Calculated properties

A Ge substitutional on Mg in wurtzite-stannite MgCu2SiS4 (1 in 4) was studied in HSE, where its calculated widest gap near the Fermi level equals 2.753 eV and its calculated gap between filled and empty levels equals 2.753 eV. In experiments on undoped MgCu2SiS4 (orthorhombic, Pmn21), the band gap is 3.2 eV.
A neutral S vacancy (site 3 of 3) in Cu2MnGeS4 [Pmn21] (32-atom cell) was studied in HSE, where its calculated widest gap near the Fermi level equals 1.824 eV, its calculated gap between filled and empty levels equals 1.824 eV, its net spin moment of the cell equals 20 μB and its largest spin moment on one atom equals 4.490 μB. Measurements on undoped Cu2MnGeS4 (Pmn21) find a band gap of 1.9 eV.
Within GGA-PBEsol, a neutral vacant O site (4-fold site) in tetragonal Ba2BiNbO6 [I4/m] (40-atom cell) is found to have a calculated widest gap near the Fermi level of 0.998 eV and a calculated gap between filled and empty levels of 0.998 eV. Measurements on Ba2BiNbO6 (double perovskite, R-3) find a band gap of 2.8 eV (film, 300 K, UV-vis-NIR absorption).
Within HSE, monoclinic MgHg4Te5 [Cm] is found to have a calculated widest gap near the Fermi level of 0.272 eV and a calculated gap between filled and empty levels of 0.272 eV.
A neutral vacant Na site (site 3 of 4) in triclinic Na4CoO4 [P-1] (36-atom cell) was studied in r²SCAN (remark: not the ground state), where its calculated widest gap near the Fermi level equals 0.546 eV and its calculated gap between filled and empty levels equals 0.000 eV.
Within LDA, an O substitutional on F (site 3 of 5) in triclinic HPb2PF10 [P-1] (5% O) is found to have a calculated widest gap near the Fermi level of 4.582 eV and a calculated gap between filled and empty levels of 0.060 eV.
Within B3LYP, rhombohedral B5P2As2Sb [R3m] is found to have a calculated widest gap near the Fermi level of 1.539 eV and a calculated gap between filled and empty levels of 1.539 eV.
A P substitutional on O (next to 1 In and 2 Ta) in wolframite InTaO4 (6.25% P) was studied in N12 (remark: doubtful), where its calculated widest gap near the Fermi level equals 1.028 eV.
tetragonal Zn2SnSe4 [I-42m] was studied in r²SCAN, where its calculated widest gap near the Fermi level equals 1.486 eV and its calculated gap between filled and empty levels equals 1.486 eV.
An Y substitutional on Hf in tetragonal HfGeO4 [P4/nbm] (1 in 8) was studied in LDA (remark: doubtful: the moment doesn't fit the electron count, so bands are partly filled on this k-mesh), where its calculated widest gap near the Fermi level equals 3.802 eV and its calculated gap between filled and empty levels equals 0.000 eV.
A neutral vacant O site (next to 3 Ga and 1 Zn) in monoclinic MgZnGa4O8 [C2/m] (28-atom cell) was studied in r2SCAN+rVV10, where its calculated widest gap near the Fermi level equals 1.614 eV and its calculated gap between filled and empty levels equals 1.614 eV. Experiment gives undoped Zn0.5Mg0.5Ga2O4 (alloy, spinel, Fd-3m) an optical gap of 4.75 eV (single crystal, 298 K, direct, from α² extrapolation, optical absorption).
Within r2SCAN+D3(BJ), BaPtAs2O8 [C2/m] is found to have a calculated widest gap near the Fermi level of 1.996 eV and a calculated gap between filled and empty levels of 1.996 eV.